In experiments on CrSb (P63/mmc), a = 4.14 Å (β hP4) and the density is 7.11 g/cm³ (hexagonal, 298 K). NiAs-type chromium antimonide was studied in DFT-PBE, where its cell parameter a equals 4.021 Å, its c lattice constant equals 5.882 Å, its crystallographic density Dx equals 7.005 g/cm^3, its average nearest-neighbor distance equals 2.748 Å and its min. internuclear distance equals 2.748 Å. Zn substituting for In (site 1 of 2) in In2GaN3 (space group P3m1) (1 in 8) was studied in DFT-PBEsol (remark: doubtful), where its net μ_spin per cell equals 0.146 Bohr magnetons and its maximum local spin moment equals 0.020 Bohr magnetons. Measurements on undoped MgSiAs2 (I-42d) find a band gap of 1.83 eV. A P atom occupying an As lattice site (P_{As}) in chalcopyrite magnesium silicon arsenide (1 out of 16) was studied in DFT (LDA), where its calculated max. energy gap near EF equals 1.253 eV and its calculated highest occupied to lowest unoccupied eigenvalue gap equals 1.253 eV. Measurements on SiO2 (amorphous) find a mean surface energy of 0.259 J/m² (296 K, heat of solution). Within DFT (LDA), the (100) surface of alpha-cristobalite SiO2 (space group P41212) (7.5 Å film) (remark: doubtful: it includes the strain energy of another functional's geometry) is found to have an E_surf of 0.53 J m-2. NiFe3Sb3As5 (space group Pm) was studied in DFT-PBE, where its crystallographic density Dx equals 7.645 g/cm^3, its average nearest-neighbor distance equals 2.412 Å, its cell parameter a equals 5.441 Å, its lattice parameter b equals 3.114 Å, its c lattice constant equals 12.39 Å and its conventional-cell β equals 90.77 deg. An ultrathin sheet of TiZrP2Cl2 (space group Pm) (1-layer-thick film) was studied in r²SCAN+D3(BJ) (remark: doubtful), where its ionisation energy equals 6.72 eV. Within rev-vdW-DF2, a B atom occupying a C lattice site (B_{C}) (next to 5 Hf and 1 Ti) in hafnium titanium carbide Hf2TiC3 (space group I4/mmm) (1 out of 15) (remark: doubtful: it includes the strain energy of another functional's geometry) is found to have a substitutional energy of 1.42 eV. Within MACE-MPA-0 (machine-learned potential), a Pd atom occupying a Pt lattice site (Pd_{Pt}) in diplatinum silicide (Pt2Si) (space group I4/mmm) (1 out of 16) (remark: doubtful) is found to have a substitutional energy of 0.09 eV.